beta-LiNaSO₄ in P31c
functional: DFT-r2SCAN
volume: 11.7 Å³/atom
experiment: volume 11.83 Å³/atom (296 K, diffraction)

Zn₂RaAs₂ in I4/mmm
functional: r²SCAN+rVV10
volume: 23.5 Å³/atom